DFT results

TiIrO3 in R3c by rSCAN (remark: doubtful: it includes the strain energy of another functional's geometry) → formation energy -1.85 eV per atom
RbKBrI in P4/mmm, +3.6% biaxial strain parallel to (001) by PET-OMAD-S (machine-learned potential) → energy relative to the unstrained cell 9.446 meV/atom, mean in-plane stress, positive in tension 0.897 GPa
TaVO$_{4}$ in Cmmm, FM by TPSS → magnetic moment 0.33 μB per atom
Zn3WN4 in Pmc21 by PBE → calculated band gap 0.78 eV; vs observed: Zn3WN4 (Pmn21): band gap 4.0 eV (powder, diffuse reflectance)